Simulation summary

When AgAu8 in #139 (uniaxial [110] strain of +1%) is calculated with HSE06, the calculated band gap is 0.0 eV.
When Ba2CdIn7 in #115 is calculated with rSCAN, the calculated band gap is 0.0 eV.
We ran evGW0@r2SCAN on AgN4NaTa2 in #1 and found that its calculated band gap is 2.7 eV.
When NbSe2 (niobium diselenide) in #136 is calculated with AM05, the calculated band gap is 0.0 eV. Experimentally, NbSe2 (P63/mmc) has a band gap of 0 eV (a metal, no gap).
We ran HSE06 on Cs2HfNa2Se4 in #21 and found that its calculated band gap is 3.4 eV.
When BiO6Sr3 in #148 is calculated with BLYP, the calculated band gap is 0.0 eV.
When Mg2SSn2Te3 in #99 is calculated with HSE06, the calculated band gap is 0.3 eV.
When HS2V in #160 (at the lattice parameters of TaS2H) is calculated with HSE06+D3(BJ), the calculated band gap is 1.0 eV.
When Cr2AlC (chromium aluminum carbide) in #160 is calculated with r2SCAN, the calculated band gap is 0.0 eV. Measurements on Cr2AlC (MAX phase, P63/mmc) find a band gap of 0 eV (a metal, no gap).
We ran LDA on HfTa2Zn3 in #123 and found that its calculated band gap is 0.0 eV.
We ran HSE06 on Sr2CaSe3 in Cmcm (+1.12% shear strain between [001] and [010]) and found that its calculated band gap is 2.6 eV.
When Al2BaO8Sn2 in #147 is calculated with PBEsol, the calculated band gap is 2.7 eV.
When CuSbSn in #166 is calculated with AM05, the calculated band gap is 0.0 eV.
When MnSiSn5V2 in #5 (+1.2% equibiaxial strain in (001)) is calculated with PBEsol+DMFT, the calculated band gap is 0.0 eV.
We ran BLYP on Co2FeRh in #62 and found that its calculated band gap is 0.0 eV.
We ran HSE06 on Al3Co3MoNb in #25 and found that its calculated band gap is 0.0 eV.